DFT results

## monoclinic Sc2ZrTaN4 (P2/m, No. 10), +0.75% uniaxial strain along [001]
r²SCAN results
lattice parameter a: 5.477 Å
lattice parameter b: 3.157 Å
unit-cell parameter c: 5.564 Å
calculated density: 7.648 g/cm^3
average nearest-neighbor distance: 2.231 Å
shortest N–X distance (X in the first shell): 2.217 Å

## orthorhombic Sr2Cu3O5 (Cmmm, No. 65)
r²SCAN results
lattice parameter a: 3.915 Å
lattice parameter b: 19.33 Å
unit-cell parameter c: 3.473 Å
calculated density: 5.634 g/cm^3
average nearest-neighbor distance: 2.047 Å
shortest Cu–X distance (X in the first shell): 1.887 Å
measured: a = 3.929 Å (290 K, powder X-ray diffraction, on the paper's own axes)

## trigonal Tl2LiMnH6 (P-3m1, No. 164), at 6 GPa
GGA-PBEsol results
lattice parameter a: 4.800 Å
calculated density: 8.211 g/cm^3
average nearest-neighbor distance: 1.824 Å
shortest Tl–X distance (X in the first shell): 2.423 Å
first-shell Tl bond distance (max.): 2.652 Å
volume change: -16.82 %

## orthorhombic Ag12CuAu (Cmmm, No. 65)
r²SCAN results
lattice parameter a: 4.072 Å
lattice parameter b: 28.56 Å
unit-cell parameter c: 4.076 Å
calculated density: 10.89 g/cm^3
average nearest-neighbor distance: 2.856 Å
shortest Au–X distance (X in the first shell): 2.825 Å

## rhombohedral Nb2GeSe2 (R-3m, No. 166), -1.2% uniaxial strain along [1-100]
r2SCAN+D3(BJ) results
lattice parameter a: 3.596 Å
unit-cell parameter c: 27.18 Å
calculated density: 6.756 g/cm^3
average nearest-neighbor distance: 2.581 Å
shortest Se–X distance (X in the first shell): 2.636 Å
first-shell Se bond distance (max.): 2.637 Å

## β-Mn2V2O7, -2.4% biaxial strain in the (001) plane
HSE results
lattice parameter a: 6.595 Å
lattice parameter b: 8.516 Å
unit-cell parameter c: 5.037 Å
calculated density: 3.896 g/cm^3
average nearest-neighbor distance: 1.770 Å
shortest Mn–X distance (X in the first shell): 2.096 Å
measured: Mn2V2O7 (beta, monoclinic, C2/m): a = 6.713, b = 8.725, c = 4.969 Å (diffraction, on the paper's own axes); unstrained Mn2V2O7 (thortveitite type, C2/m): density 3.79 g/cm³ (pycnometry)

## SrV3Mn4O12 (R-3)
PBE+U results
lattice parameter a: 10.67 Å
unit-cell parameter c: 6.611 Å

## hexagonal CdAg3 (P6_3/mmc, No. 194)
r²SCAN results
lattice parameter a: 5.861 Å
unit-cell parameter c: 4.832 Å
calculated density: 10.07 g/cm^3
average nearest-neighbor distance: 2.913 Å
shortest Ag–X distance (X in the first shell): 2.907 Å
first-shell Ag bond distance (max.): 2.957 Å

## Pt7AlGe2 (I4/mmm)
r²SCAN results
lattice parameter a: 3.981 Å
unit-cell parameter c: 20.03 Å
calculated density: 16.09 g/cm^3
average nearest-neighbor distance: 2.567 Å

## C24H12Cl4N4O2S8 (P-1), at 1 GPa
r2SCAN+D3(BJ) results
lattice parameter a: 3.608 Å
lattice parameter b: 11.78 Å
unit-cell parameter c: 15.56 Å
calculated density: 2.020 g/cm^3
average nearest-neighbor distance: 1.304 Å
shortest O–X distance (X in the first shell): 1.254 Å
measured: C24H12Cl4N4O2S8 (P-1): a = 3.757, b = 12.243, c = 15.804 Å (293.1 K, X-ray diffraction, on the paper's own axes)

## trigonal Co2Ga2Ge (P-3m1, No. 164)
r²SCAN results
lattice parameter a: 3.952 Å
unit-cell parameter c: 4.908 Å
calculated density: 8.253 g/cm^3
average nearest-neighbor distance: 2.402 Å
shortest Ge–X distance (X in the first shell): 2.379 Å
first-shell Ge bond distance (max.): 2.379 Å

## WTe2 (P-6m2), -1% biaxial strain in the (0001) plane
r2SCAN+rVV10 results
lattice parameter a: 3.513 Å
unit-cell parameter c: 29.17 Å
calculated density: 9.351 g/cm^3
average nearest-neighbor distance: 2.720 Å
shortest W–X distance (X in the first shell): 2.720 Å
first-shell W bond distance (max.): 2.721 Å
measured: unstrained WTe2 (orthorhombic, Pmn21): density 9.43 g/cm³ (298 K)